How well do first-principles methods describe C22H12S2 (P21)?

Volume: lab: 10.66 Å³/atom (293 K, diffraction) | calculated: r²SCAN+D3(BJ) 10.3 Å³/atom; rVV10 10.25 Å³/atom; r²SCAN+rVV10 10.17 Å³/atom; SevenNet-0+D3(BJ) (machine-learned potential) 9.943 Å³/atom; r²SCAN+D4 10.36 Å³/atom